PET-OMat-S (machine-learned potential) gives Co7Mn (space group P4/mmm, #123) ((001) biaxial strain, ε = -2.4%) an average volume per atom of 10.7 Å³/atom.

MACE-MPA-0 (machine-learned potential) predicts that hcp Mg (space group P63/mmc, #194) (at 8 GPa) has an average volume per atom of 19.7 Å³/atom. In the lab, Mg (P63/mmc) at ambient pressure shows a volume of 23.24 Å³/atom (diffraction).

PBE gives SnGe2SiO8 (space group Pmmm, #47) ((001) biaxial strain, ε = +1.5%) (remark: doubtful) a static ε_r of 23.2.

MEAM (force field) predicts that Ni7Pd (space group P2/m, #10) ((001) biaxial strain, ε = -1.5%) has a strain-induced change in total energy of 6.753 meV atom⁻¹ and a mean biaxial stress (tension positive) of -6.529 GPa.